Calculated properties

Calculations on NiCoAl in F-43m with DFT (LDA) yield a calculated Eg of 0.0 eV.
With DFT-PBEsol, we obtain for Ti5C2N3(100) surface in C2/m (t_film = 17.5 Å) a calculated Eg of 0.0 eV.
With DFT (LDA), we obtain for cubic zirconium mononitride a calculated Eg of 0.0 eV. When it is measured, the band gap is 0 eV (a metal, no gap).
Calculations on AuCoSe4 in P2_1/c with DFT-r2SCAN yield a calculated Eg of 0.0 eV.
With B3LYP, we obtain for ordered InAs0.75Sb0.25 in P-43m (remark: doubtful: the run may have ended in a false, metastable or unconverged electronic or spin state) a calculated Eg of 0.0 eV.
With DFT-PBE, we obtain for a film, in (11-20) orientation, of calcium subnitride (ca. 9 Å thick, outermost calcium exchanged for magnesium) (remark: doubtful: the cell isn't fully relaxed) a calculated Eg of 0.0 eV.
Calculations on HgCd2S2Se(11-20) surface in P3m1 (t_film = 8.5 Å) with GLLB-SC yield a calculated Eg of 2.3 eV.
Calculations on CdSbS2Cl(001) surface in Pnma (t_film = 12.8 Å) with DFT-HSE06 yield a calculated Eg of 1.6 eV.
With DFT-PBEsol, we obtain for the (010) surface of monoclinic NaOH in P21/m (6.8 Å film) a calculated Eg of 2.7 eV.
Calculations on barium trisulfide in P-42_1m with PBEsol0 yield a calculated Eg of 3.1 eV. As measured, BaS3 (P-421m) has a band gap of 2.6 eV (film, 295 K, optical transmission).
Calculations on a nanosheet of NiCoO4 in P2/m (layer count 3) with DFT-PBEsol yield a calculated Eg of 0.0 eV.
Calculations on a nanosheet of PbGeO2 in Pc (layer count 2) with HSE06@PBE yield a calculated Eg of 2.8 eV.